Simulation summary

1. chalcopyrite AgAlSe₂ (space group I4̄2d, no. 122): PBE atomic volume 25.3 Å³/atom; vs expt.: volume = 23.83 Å³/atom (diffraction)
2. TiSnO4 (space group Cmmm), 1 + 1 superlattice: LDA atomic volume 10.9 Å³/atom
3. GaAlP2 (space group R3m): PBE atomic volume 20.9 Å³/atom
4. Pt: EAM (force field) atomic volume 15.1 Å³/atom; vs expt.: volume = 15.09 Å³/atom (diffraction)
5. AlInB₂Sb₄ (space group P4̄m2, no. 115), (1+1) SL: PET-MAD-S 1.6 (machine-learned potential) atomic volume 24.5 Å³/atom
6. C15 HfNi₂ (space group Fd3̄m, no. 227): PET-OMat-S (machine-learned potential) atomic volume 13.7 Å³/atom; vs expt.: volume = 13.72 Å³/atom (diffraction)
7. CuAu-ordered GaInSb₂ (space group P4̄m2, no. 115): LAK atomic volume 34.1 Å³/atom
8. Mg₂SeSO₂ (space group R3m, no. 160), (1+1) SL: PBEsol atomic volume 15.0 Å³/atom
9. In₂AsSb (space group P4̄m2, no. 115): PBE atomic volume 33.0 Å³/atom
10. MgZnS₂ (space group P3m1, no. 156): LDA atomic volume 20.5 Å³/atom
11. KAlF4 (space group I-4m2): r²SCAN atomic volume 15.1 Å³/atom; vs expt.: KAlF4 (P4/mbm): volume = 13.05 Å³/atom (diffraction)
12. FeMnB₂ (space group Pmc2₁, no. 26): PBEsol atomic volume 8.0 Å³/atom